4H-silicon carbide (101̄0), H-terminated 5.4 Å slab / PBE / computed energy gap 3.17 eV [expt.: bulk SiC (4H, P63mc): band gap = 3.3 eV]
Ta₂W₂TiC₅ (110) [I4/mmm], 6.6 Å thick film / r2SCAN / computed energy gap 0.00 eV
RuPdGe2 [P21], (100) surface, 4.9 Å film / PBEsol (remark: doubtful: the gap is so narrow that the bands may be crossed or inverted) / computed energy gap 0.13 eV
NiCu₅ (001) [P2/m], 6.2 Å thick film / PBE / computed energy gap 0.00 eV
ordered Al₀.₂₅In₀.₇₅P [P4̄3m] / HSE06 / computed energy gap 1.93 eV [expt.: Al0.25In0.75P (alloy, P63mc): band gap = 2.05 eV (nanostructure, 300 K, cathodoluminescence)]
SiCO₄, (010) thin film, ~8 Å thick, indexed on the ordered crystal's axes / PBE / computed energy gap 5.57 eV
SnO2 [P3221] / PBEsol0 / computed energy gap 3.97 eV [expt.: SnO2 (rutile, P42/mnm): band gap = 3.8 eV (powder, UV-vis-NIR diffuse reflectance)]
Na₃YIn₂S₆ [C2/m] / PBEsol / computed energy gap 2.03 eV
InAl₂SbAs₂ [Imm2] / PBEsol+D3(BJ) / computed energy gap 0.38 eV
LuCuS₂ (112̄0) [P3m1], 3.8 Å thick film / PBE / computed energy gap 2.18 eV
PtCoCu₄Ni₂ [P4/mmm] / BLYP / computed energy gap 0.00 eV
NiAl₄ (001) [I4/m], 9.7 Å thick film / LDA / computed energy gap 0.00 eV